G₀W₀@r²SCAN gives Ca3O2(OH)2 (space group P63mc, hexagonal) (start: r²SCAN) a least direct gap by G0W0 from r2SCAN of 6.88 eV and an excess of the least direct gap over the band gap by G0W0 from r2SCAN of 0.00 eV.
PBEsol, Reuss's bound at 300 K gives YbH2 (ytterbium dihydride) (space group P-62m, hexagonal) a Reuss bulk modulus at 300 K by PBEsol of 57 GPa. When YbH2 (orthorhombic Pnma) is measured, the bulk modulus is 40.2 GPa (Murnaghan equation of state, high-pressure XRD).
r²SCAN, for the best-conducting or the mean polarisation predicts that PtSbS (space group P213, cubic) (wavelength: 950, thickness: 200) has an energy of the lowest plasmon for the best-conducting or the mean polarisation of 19.47 eV.
r²SCAN+rVV10 predicts that β-indium(I) chloride has a volume of 31.8 Å³/atom. In the lab, InCl (P213) shows a volume of 29.56 Å³/atom (diffraction).
DFT (r2SCAN) gives CsNdNb2O7 (space group P4/mmm) a formation energy of -3.07 eV/atom.
PBEsol, fully quasi-harmonic gives Ca2Pd3PtAs3 (space group Imm2, orthorhombic) a mean linear thermal expansion at 300 K in the full quasi-harmonic approximation by PBEsol of 9.1 10⁻⁶/K.
DFT (r2SCAN) gives Dy2BiN (space group P4/nmm, tetragonal) a density of 9.78 g/cm³, an energy above competing phases of 29 meV/atom and a states at Fermi level of 0.07 per eV per atom.
DFT (r2SCAN) predicts that Mg2Pd4Si (space group P4/mmm) has a phonon-limited resistivity at 300 K of 9.8 μΩ cm.